Compound, Space group, Case, Functional, Remark, Result, lab value
In4AuNi7, "P-6m2, No. 187", at a pressure of 16 GPa, PW91, -, N(E) within ~0.4 eV of E_F 0.586 states/eV per atom, -
CoFe3B4, "Imm2, No. 44", -, DFT (PBE), -, N(E) within ~0.4 eV of E_F 0.617 states/eV per atom; spin polarization near the Fermi level -45.98 %; largest atomic spin magnetic moment 1.516 μ_B, -
Cr4MgS8, "R3m, No. 160", +1.5% [11-20] uniaxial strain, DFT (PBE), "doubtful: the average over energy may be far from the value at the Fermi level itself, and can even change the other way", N(E) within ~0.4 eV of E_F 0.390 states/eV per atom, -
NbHfO4, "I41/a, No. 88", -, DFT (PBEsol), doubtful, N(E) within ~0.4 eV of E_F 0.628 states/eV per atom, -
Ir3RuO8, "R-3, No. 148", -, DFT (PBE), doubtful, N(E) within ~0.4 eV of E_F 0.607 states/eV per atom, -
Sn3STe2, "P-3m1, No. 164", "P-3m1 ordering, 17% unlike pairs", DFT (r2SCAN), -, N(E) within ~0.4 eV of E_F 0.063 states/eV per atom, -
Na7Pt4Sb, "R3, No. 146", -, DFT (PBEsol), -, N(E) within ~0.4 eV of E_F 0.328 states/eV per atom, -
Mo3WSi8, "C2/m, No. 12", biaxially strained by -0.8% in the (001) plane, DFT (r2SCAN), -, N(E) within ~0.4 eV of E_F 0.092 states/eV per atom; energy relative to the unstrained structure 3.047 meV atom⁻¹; average in-plane stress (tensile positive) -4.474 GPa, -
Te2MoO9, "P4/mmm, No. 123", -, PBEsol+U, -, N(E) within ~0.4 eV of E_F 0.174 states/eV per atom, -
Ag3InO2, "Cmce, No. 64", biaxially strained by -1.5% in the (100) plane, PBE+D3(BJ), -, N(E) within ~0.4 eV of E_F 0.112 states/eV per atom, -
SnSeClI, Cm, -, PBE+D3, -, N(E) within ~0.4 eV of E_F 0.237 states/eV per atom, -
Sn6Cu5Co, "R-3, No. 148", -, AM05, -, N(E) within ~0.4 eV of E_F 0.456 states/eV per atom, -
Pt4MoW6Nb, "Pm, No. 6", biaxially strained by +2% in the (010) plane, LAK, -, N(E) within ~0.4 eV of E_F 0.616 states/eV per atom, -
spinel Cr2HgS4, -, -, DFT-LDA, -, N(E) within ~0.4 eV of E_F 0.109 states/eV per atom; spin polarization near the Fermi level 31.64 %; largest atomic spin magnetic moment 2.973 μ_B, "ordered moment 2.7 μB (for Cr, give or take 0.1, at 1.5 K, by neutron diffraction, on a powder)"
AlInCu, "Amm2, No. 38", +1% [100] uniaxial strain, DFT (PBEsol), -, N(E) within ~0.4 eV of E_F 0.342 states/eV per atom, -
Mo3C, "Pnma, No. 62", -, DFT (PBEsol), -, N(E) within ~0.4 eV of E_F 0.580 states/eV per atom, -
Hf4S5Te3, Pm, -, PBE+D3(BJ), -, N(E) within ~0.4 eV of E_F 0.151 states/eV per atom, -
Al2TiLa3O9, "P4/mmm, No. 123", -, vdW-DF, -, N(E) within ~0.4 eV of E_F 0.206 states/eV per atom; spin polarization near the Fermi level 34.16 %; largest atomic spin magnetic moment 0.484 μ_B, -
Pb3Sn3C4Ge2, "P3m1, No. 156", -, DFT (r2SCAN), -, N(E) within ~0.4 eV of E_F 0.191 states/eV per atom, -
W3NbSe8, "Pmm2, No. 25", -, DFT (PBE), -, N(E) within ~0.4 eV of E_F 0.255 states/eV per atom, -
Cr3MoO8, "P2/m, No. 10", -2.4% [001] uniaxial strain, DFT (PBE), -, N(E) within ~0.4 eV of E_F 0.322 states/eV per atom; spin polarization near the Fermi level 65.84 %; largest atomic spin magnetic moment 2.496 μ_B, -
W2NbTa, "Pm, No. 6", -, DFT (PBEsol), -, N(E) within ~0.4 eV of E_F 0.673 states/eV per atom; energy relative to the ordered P2/m structure -3.673 meV atom⁻¹, -
MoWZr2S8, "P3m1, No. 156", +1.5% [1-100] uniaxial strain, DFT-LDA, doubtful, N(E) within ~0.4 eV of E_F 0.159 states/eV per atom, -
MnP-type IrSi, Pnma, -, DFT (PBE), -, N(E) within ~0.4 eV of E_F 0.363 states/eV per atom, -